Comparing methods with experiment: band gap

### V3Sn (Pm-3n)
| source | value | notes |
|---|---|---|
| experiment | 0 eV | A15, a metal, no gap |
| r²SCAN | 0.00 eV | calculated |

### wurtzite AlN
| source | value | notes |
|---|---|---|
| experiment | 6.2 eV | 2H, 300 K |
| experiment | 6.0 eV | direct |
| experiment | 6.28 eV | wurtzite, 300 K |
| GGA-PBE | 4.06 eV | calculated |
| r²SCAN | 4.88 eV | calculated |
| GW (G₀W₀@PBEsol) | 5.76 eV | calculated |

### Cu2SiS3 (Cc)
| source | value | notes |
|---|---|---|
| experiment | 2.56 eV | powder |
| DD-r²SCANH with spin-orbit coupling | 2.36 eV | calculated |
| B3LYP | 2.61 eV | calculated |

### ZnIn2S4 (P63mc)
| source | value | notes |
|---|---|---|
| experiment | 2.5 eV | hexagonal, powder, 300 K, UV-Vis diffuse reflectance |
| experiment | 2.46 eV | powder, diffuse reflectance |
| DFT-LDA | 0.20 eV | calculated |
| r²SCAN | 0.49 eV | calculated |
| GGA-PBE | 0.11 eV | calculated |